When P2SnZn (I-42d) is measured, the formation enthalpy is -86.6 kJ/mol. r²SCAN gives chalcopyrite P2SnZn a formation energy per atom of -0.28 eV atom⁻¹. HSE predicts that As4CuGaGeSi (space group I-4) has a formation energy per atom of -0.19 eV atom⁻¹. r²SCAN predicts that Al6BrFNa4O24Si6Tl4 (space group P2) has a formation energy per atom of -2.76 eV atom⁻¹. r²SCAN gives Sc3Ni2Os4 (space group I41/amd) a formation energy per atom of -0.43 eV atom⁻¹. In experiments on GeO2 (phase not stated), the formation enthalpy is -580 kJ/mol (298 K). GGA-PBEsol predicts that alpha-PbO2-type GeO2 (space group Pbcn) has a formation energy per atom of -1.71 eV atom⁻¹. r²SCAN gives C4RuSc3 (space group Immm) (spin polarization neglected) a formation energy per atom of -0.58 eV atom⁻¹. r2SCAN+rVV10 gives AlSe6Si2 (space group I-42d) a formation energy per atom of -0.52 eV atom⁻¹. HSEsol predicts that Al2NaRbTe4 (space group P4/mcc) has a formation energy per atom of -0.86 eV atom⁻¹. r²SCAN gives Li2CuVS4 (space group P222) a formation energy per atom of -1.07 eV atom⁻¹. r2SCANh gives Al5C6Mg3Sc (space group P31m) a formation energy per atom of -0.17 eV atom⁻¹. r²SCAN predicts that Hf15O31Sr (space group P1) has a formation energy per atom of -3.72 eV atom⁻¹. r2SCAN+rVV10 gives Te2Y (space group Immm) a formation energy per atom of -1.40 eV atom⁻¹. r²SCAN gives At2K4Te (space group I4/mmm) a formation energy per atom of -1.33 eV atom⁻¹. r2SCAN+rVV10 predicts that AlAsMg2N4 (space group I-4) has a formation energy per atom of -0.94 eV atom⁻¹. In the lab, NdOF (R-3m) shows a formation enthalpy of -1202 kJ/mol (powder, 298 K, oxide melt drop solution calorimetry). r2SCAN+rVV10 gives NdOF (space group F-43m) a formation energy per atom of -4.12 eV atom⁻¹. r²SCAN gives P2Pd2Rb (space group C2/c) a formation energy per atom of -0.58 eV atom⁻¹.